We ran DFT-r2SCAN on the (100) surface of TaRuN (space group P4/nmm) (7.6 Å film) and found that its work function is 4.30 eV.
When the (001) surface of C54 TiSi2 (space group Fddd) (6.4 Å film) is calculated with DFT-PBE, the work function is 3.79 eV. Experiment gives TiSi2 (Fddd) a work function of 3.95 eV.
When the (100) surface of MnP-type NiSi (space group Pnma) (10.2 Å film) is calculated with r²SCAN+rVV10, the work function is 4.97 eV. When NiSi (Pnma) is measured, the work function is 4.82 eV.
We ran DFT-PBE on the NaCl-type indium phosphide (110) surface (film thickness 7.8 Å) and found that its work function is 4.86 eV. In experiments on InP (F-43m), the work function is 4.65 eV ((110) face).
When the IrPtGe₂ (010) surface (space group Pmn2₁) (film thickness 11.0 Å) is calculated with DFT-PBEsol, the work function is 4.90 eV.
We ran DFT-r2SCAN on a (100) surface slab of vanadium dioxide (VO₂) (about 11 Å thick, with sulfur in place of the outermost oxygen) and found that its work function is 6.12 eV.
We ran DFT-PBE on the SrNi₂As₂ (101) surface (space group I4/mmm) (film thickness 7.7 Å) and found that its work function is 4.30 eV.
We ran DFT-PBE on the (110) surface plane of osbornite (titanium nitride) (film thickness 7.4 Å) and found that its work function is 3.04 eV. As measured, TiN (Fm-3m) has a work function of 4.7 eV.
When a (110) film of Sc2PtZn (about 9 Å thick, with Ta for the outermost Sc) is calculated with DFT-PBEsol, the work function is 4.36 eV.
We ran r²SCAN+rVV10 on the (100) surface of TiAl (space group P4/nmm) (9.8 Å film) and found that its work function is 3.54 eV.
When a (0001) surface slab of Mg₃Au (about 13 Å thick, with indium in place of the outermost magnesium) is calculated with DFT-PBEsol, the work function is 4.22 eV.
We ran DFT-PBEsol on a (311) surface slab of gold (Au) (about 12 Å thick, with cobalt in place of the outermost gold) and found that its work function is 5.25 eV.
We ran DFT-r2SCAN on the (110) surface plane of chromium disilicide (CrSi₂) (space group I4/mmm) (film thickness 10.8 Å) (remark: doubtful) and found that its work function is 4.18 eV. Experimentally, CrSi2 (C40, P6222) has a work function of 3.9 eV.
We ran DFT-r2SCAN on the (001) surface plane of iron (Fe) (space group Fm-3m) (film thickness 18.7 Å) (remark: doubtful) and found that its work function is 4.98 eV. Experimentally, Fe (Im-3m) has a work function of 4.67 eV ((001) face).
When the TaPbSe₂ (11-20) surface (space group P-6m2) (film thickness 7.0 Å) is calculated with DFT-r2SCAN, the work function is 4.41 eV.
We ran DFT (LDA) on the (100) surface of TiW3 (space group C2/m) (13.4 Å film) and found that its work function is 4.61 eV.
When the B2 CoFe (110) surface (film thickness 5.9 Å) is calculated with DFT-PBE, the work function is 4.58 eV.
We ran PW91 on a (0001) surface slab of FeCo₂ (~12 Å thick ({111} of the parent cubic lattice)) and found that its work function is 4.87 eV.
When a sheet of Ga2Se2Te (space group R-3m) (3 layers) is calculated with rev-vdW-DF2, the work function is 5.46 eV.
When a free-standing 2D crystal of orthorhombic tungsten ditelluride (1 layer thick) is calculated with DFT (LDA), the work function is 4.57 eV. Experiment gives WTe2 (Pmn21) a work function of 4.9 eV ((001) face, laser ARPES).
When the TaNb₃C₄ (11-20) surface (space group R-3m) (film thickness 4.7 Å) is calculated with DFT-r2SCAN, the work function is 3.96 eV.
When the YMnSi (100) surface (space group P4/nmm) (film thickness 9.7 Å) is calculated with DFT-PBEsol, the work function is 3.55 eV.
When the B11 TiCu (100) surface (film thickness 6.3 Å) is calculated with DFT-PBE, the work function is 3.59 eV.
We ran DFT-PBEsol on the B2 TiZn (110) surface (space group Pm-3m) (film thickness 4.4 Å) and found that its work function is 4.42 eV.